According to PET-MAD-S 1.6 (machine-learned potential), TlGa3AlP5 (R3m) (remark: without LO-TO splitting) has a top zone-centre optical mode of 445 cm^-1.
According to PET-OMat-S (machine-learned potential), MoCrSb4 (P2) (-2% biaxial strain in the (010) plane) has an energy difference ΔE with respect to the unstrained lattice of 9.881 meV atom⁻¹ and an average in-plane stress (tensile positive) of -3.522 GPa.
According to r2SCAN+rVV10, B2NP (P-6m2) has a directionally averaged hole effective mass (harmonic mean) of 0.118 m_e.
At the PBEsol level, CrGaO3 (R32) (+2.25% biaxial strain in the (0001) plane) shows a net magnetization of 0.00 μ_B/atom.
According to GFN1-xTB (tight binding), W6ZnSiSe6 (P-6) has a mean atomic volume of 19.9 Å3/atom.
According to PBEsol, HfMoZrNbO8 (P2) has a calculated energy band gap of 0.00 eV.
According to PBE, C2GeSi (C2/m) (at 6 GPa) has a maximum first-shell bond length around germanium of 2.068 Å and a relative volume variation of -3.963 %.
According to SevenNet-l3i5 (machine-learned potential), MgCdZn4O6 (Cm) has a formation enthalpy of -1.55 eV atom⁻¹.
According to GW (G0W0 from PBE), stannous oxide (Cmc2_1) (at 6 GPa) has a calculated smallest valence-to-conduction band gap at the same k-point of 1.538 eV. In experiments on SnO (P4/nmm) at ambient pressure, the smallest direct gap is 2.27 eV.
According to LDA, trigonal tellurium (remark: without LO-TO splitting) has a top zone-centre optical mode of 125 cm^-1. Experiment gives it a highest zone-centre phonon of 141.1 cm⁻¹ (hexagonal (trigonal) tellurium, Raman).
According to PET-MAD-S 1.6+D3(BJ) (machine-learned potential), HfPtS4 (P2/m) (-1.5% uniaxial strain along [100]) has an energy difference ΔE with respect to the unstrained lattice of 0.510 meV atom⁻¹ and a uniaxial stress σ (positive in tension) of -0.537 GPa.
According to PW91+SOC, Sn2PbSi (P3m1) (remark: doubtful: it includes the strain energy of another functional's geometry) has a formation enthalpy of 0.25 eV atom⁻¹.